DFT results

Crystal, Symmetry, Case, measured, Theory, Volume [Å³ per atom]
rhombohedral YKS2, R-3m, -, "volume 25.54 Å³/atom (293 K, diffraction)", DFT-PBEsol, 25.0
monoclinic Rh2Ba2Si3Ge3, C2, -0.75% uniaxial strain along [001], -, BEEF-vdW, 20.8
zinc-blende AlAs, F-43m, +1% biaxial strain in the (111) plane, unstrained AlAs (F-43m): volume 22.67 Å³/atom (diffraction), GFN1-xTB (tight binding), 22.0
PtPd5GeSi2, Amm2, -, -, DFT-r2SCAN, 14.6
L12 Au3Pd, Pm-3m, -, -, EAM (force field), 16.4
rhombohedral GeBi2Se4, R-3m, -, -, rVV10, 28.2
rhombohedral In2Y2S, R-3m, -1% biaxial strain in the (0001) plane, -, HSE12s+SOC, 26.1
rhombohedral AlGaIn2P4, R3m, -, -, AM05, 22.8
tetragonal InMgCa, P4/nmm, at 2 GPa, -, PET-OMat-S (machine-learned potential), 26.8
tetragonal Li3Te2, P4mm, -, -, DFT-PBEsol, 23.3
cubic GaRh2Mn, Fm-3m, -, -, DFT-HSE06, 13.8
tetragonal AgTi2, I4/mmm, -1.5% uniaxial strain along [001], -, AM05, 16.6